Computed values

GdCd4O10B3 [Cm, #8] / B3LYP / volume: 12.5 Å³/atom [experiment: volume = 12.04 Å³/atom (293 K, diffraction)]
Hg3AsS4Br [P63mc, #186] / r2SCAN / volume: 26.1 Å³/atom
Fe3Al2Si3O12 [Ia-3d] / RPBE / volume: 10.2 Å³/atom [experiment: volume = 9.54 Å³/atom (100 K, diffraction)]
A15 GaV3 / MS2 / volume: 13.6 Å³/atom
α-W2ZrO8 / rev-vdW-DF2 / volume: 17.9 Å³/atom [experiment: volume = 17.44 Å³/atom (diffraction)]
hcp Gd / r2SCAN+rVV10 / bulk modulus: 39 GPa [experiment: bulk modulus = 38.3 GPa (measurement temperature between 1 and 300 K)]
K4GeP4S12 [C2/c, #15] / MS2 / volume: 27.2 Å³/atom [experiment: volume = 25.91 Å³/atom (293 K, diffraction)]
SrMgSnSe4 [Fdd2] / r2SCAN, corrected for spin-orbit coupling / formation energy: -1.29 eV/atom
full-Heusler MnRu2Si / MACE-MPA-0 (a learned potential that was trained on PBE), at its own relaxed structure and not DFT's / volume: 13.0 Å³/atom
TaYSr2O6 [P21/c, #14] / HSE06+D3 / lattice constant a: 5.747 Å / lattice constant b: 5.829 Å / lattice constant c: 9.971 Å / cell angle β: 125.02 degrees
Co2SiO4 [Pnma, #62] / r2SCAN / volume: 10.4 Å³/atom [experiment: volume = 10.56 Å³/atom (diffraction)]
filled skutterudite Ru4PrP12 / PBEsol / formation energy: -0.75 eV/atom